Simulation summary

crystal & space group & case & theory & remark & result & expt. \\
\hline
TaNbCo6 & P4/mmm & - & SevenNet-0 (machine-learned potential) & - & polycrystalline shear modulus in the Voigt-Reuss-Hill approximation 62.04 GPa; Young's modulus E in the Hill approximation 170.5 GPa; c$_{11}$ 281.0 GPa; c$_{12}$ 199.0 GPa; c$_{13}$ 197.0 GPa; c$_{33}$ 279.5 GPa & - \\
AgIn & P3m1 & under uniaxial strain of +1.6% in the [0001] direction & revPBE & - & mean magnitude of the group velocity on the Fermi surface 9.335 10⁵ m/s & - \\
MgZnSn2O6 & R3 & +1.5% biaxial strain in the (0001) plane & r2SCAN+D3(BJ) & - & calculated band gap 2.47 eV & - \\
Pt2Ga3 & P-3m1 & - & PW91 & - & volume per atom 17.2 Å³/atom & volume 15.95 Å³/atom (diffraction) \\
ZrAg$_{2}$ & I4/mmm & - & PET-OMAD-S (machine-learned potential) & - & E$_{f}$ -0.09 eV/atom & - \\
LiMnO$_{2}$ & P2/c & at p = 4 GPa & PBE & - & maximum first-shell bond length around lithium 2.286 Å; volume change -3.949 % & - \\
Zn$_{2}$CdSe$_{3}$ & Cmc2$_{1}$ & in the Zn$_{2}$CdS$_{3}$ lattice & r2SCAN & - & average nearest-neighbour interatomic distance 2.371 Å; mean bond length between the Se site and its 4 nearest neighbours 2.406 Å & - \\
Cd$_{2}$ZnS$_{2}$Se & P3m1 & biaxial ε$_{∥}$ = +0.75%, (0001) plane & LDA & - & direction-averaged hole mass m$_{h}$ (harmonic mean) 0.241 m0 & - \\
AuBiPF & P3m1 & - & LDA (VWN) & - & density of states within about 0.2 eV of the Fermi energy 0.517 states/eV per atom; mean magnitude of the group velocity on the Fermi surface 5.261 10⁵ m/s & - \\
Cd$_{3}$P$_{2}$ & P$\bar{3}$m1 & - & PBEsol & without LO-TO splitting & ω$_{max}$(Γ) 236 cm-1 & - \\
AgTe & Pnma & - & PBE & - & direction-averaged hole mass m$_{h}$ (harmonic mean) 0.793 m0 & - \\
PbGa$_{9}$ & C2 & - & PBEsol & - & density ρ 7.141 g/cm^3; average nearest-neighbour interatomic distance 2.689 Å; unit-cell edge length a 10.39 Å; unit-cell edge length b 6.590 Å; c lattice constant 5.710 Å; conventional-cell β 97.02 ° & - \\